AM05 gives a (110) slab of cubic CoGe (Pm-3m) (8.2 Å thick film) a density of states N(E) averaged over approximately E_F ± 0.2 eV of 0.875 states/eV per atom, a spin polarization near the Fermi level of 3.18 % and a largest local magnetic moment (spin contribution) of 0.219 Bohr magnetons.
GGA-PBEsol predicts that a (110) slab of tetragonal NbFeZn2 (P4/mmm) (5.8 Å thick film) has a density of states N(E) averaged over approximately E_F ± 0.2 eV of 0.795 states/eV per atom, a spin polarization near the Fermi level of -23.28 % and a largest local magnetic moment (spin contribution) of 2.522 Bohr magnetons.
RPBE gives LiGaTe2 (R3m) (remark: doubtful) a density of states N(E) averaged over approximately E_F ± 0.2 eV of 0.035 states/eV per atom.
GGA-PBE predicts that orthorhombic Ti2VC3 (Immm) has a density of states N(E) averaged over approximately E_F ± 0.2 eV of 0.331 states/eV per atom.
r2SCAN+D3(BJ) gives the (10-11) surface of Ba2N (R-3m) (6.7 Å film) a density of states N(E) averaged over approximately E_F ± 0.2 eV of 0.496 states/eV per atom.
r²SCAN gives a (100) slab of TiSi2-type TiGe2 (5.0 Å thick film) a density of states N(E) averaged over approximately E_F ± 0.2 eV of 0.680 states/eV per atom.
DFT-LDA gives a (001)-cut slab of MgCuAl2 (approximately 11 Å thick) (remark: doubtful) a density of states N(E) averaged over approximately E_F ± 0.2 eV of 0.463 states/eV per atom.
DFT-LDA predicts that a (110) slab of CsCl-type RuSi (10.2 Å thick film) has a density of states N(E) averaged over approximately E_F ± 0.2 eV of 0.385 states/eV per atom.
revPBE+D3(BJ) predicts that the (001) surface of Cd (Fm-3m) (9.0 Å film) (remark: doubtful) has a density of states N(E) averaged over approximately E_F ± 0.2 eV of 0.377 states/eV per atom.
DFT-LDA predicts that monoclinic HfSnSe2Te2 (Pm) has a density of states N(E) averaged over approximately E_F ± 0.2 eV of 0.241 states/eV per atom.
GGA-PBEsol predicts that a (100) slab of tetragonal WCu (P4/nmm) (9.5 Å thick film) has a density of states N(E) averaged over approximately E_F ± 0.2 eV of 0.585 states/eV per atom.
revPBE gives a (100) slab of orthorhombic FeSnAs (Pmn21) (4.5 Å thick film) (remark: doubtful) a density of states N(E) averaged over approximately E_F ± 0.2 eV of 1.256 states/eV per atom.
RPBE gives B20 MnSi a density of states N(E) averaged over approximately E_F ± 0.2 eV of 0.608 states/eV per atom, a spin polarization near the Fermi level of -52.78 % and a largest local magnetic moment (spin contribution) of 1.022 Bohr magnetons. Measurements on it find an ordered moment of 0.4 μB (B20, for Mn, approximate, low-temperature helical phase).
GGA-PBE gives rhombohedral AgAlTe2 (R-3m) a density of states N(E) averaged over approximately E_F ± 0.2 eV of 0.355 states/eV per atom and a mean magnitude of the group velocity on the Fermi surface of 5.104 10⁵ m/s.
rev-vdW-DF2 gives the (001) surface of YP (Fm-3m) (8.4 Å film) (remark: doubtful) a density of states N(E) averaged over approximately E_F ± 0.2 eV of 0.076 states/eV per atom.
DFT-LDA predicts that a (010) slab of orthorhombic VW3 (Cmmm) (11.1 Å thick film) has a density of states N(E) averaged over approximately E_F ± 0.2 eV of 0.789 states/eV per atom.
GGA-PBEsol gives a (11-20) slab of hexagonal CoZn (P-6m2) (6.4 Å thick film) a density of states N(E) averaged over approximately E_F ± 0.2 eV of 0.842 states/eV per atom, a spin polarization near the Fermi level of -55.79 % and a largest local magnetic moment (spin contribution) of 1.593 Bohr magnetons.
DFT-LDA gives tetragonal SnSi4C3Ge2 (I-4m2) a density of states N(E) averaged over approximately E_F ± 0.2 eV of 0.143 states/eV per atom.
r²SCAN predicts that a (11-20) slab of hexagonal ordered WGe0.5Si0.5 (P-6m2) (9.4 Å thick film) has a density of states N(E) averaged over approximately E_F ± 0.2 eV of 0.505 states/eV per atom.
vdW-DF-cx predicts that orthorhombic PbSiCSn (Pmm2) has a density of states N(E) averaged over approximately E_F ± 0.2 eV of 0.295 states/eV per atom.
revPBE gives NiPt (R-3m) a density of states N(E) averaged over approximately E_F ± 0.2 eV of 1.506 states/eV per atom, a mean magnitude of the group velocity on the Fermi surface of 3.209 10⁵ m/s, a spin polarization near the Fermi level of -71.90 % and a largest local magnetic moment (spin contribution) of 0.829 Bohr magnetons. When Ni0.5Pt0.5 (alloy, Fm-3m) is measured, the ordered moment is 0.28 μB (for Ni, magnetic diffuse neutron scattering).
PBE+D3(BJ) predicts that monoclinic HfPtS2Te2 (Pm) has a density of states N(E) averaged over approximately E_F ± 0.2 eV of 0.192 states/eV per atom.
PW91 predicts that a (110) film of MoNiSi (about 10 Å thick (on the ordered crystal's own axes)) has a density of states N(E) averaged over approximately E_F ± 0.2 eV of 1.200 states/eV per atom, a spin polarization near the Fermi level of 36.61 % and a largest local magnetic moment (spin contribution) of 0.811 Bohr magnetons.
WC predicts that a (100) slab of orthorhombic ordered MoAs0.5P0.5 (Pmn21) (6.5 Å thick film) has a density of states N(E) averaged over approximately E_F ± 0.2 eV of 0.765 states/eV per atom.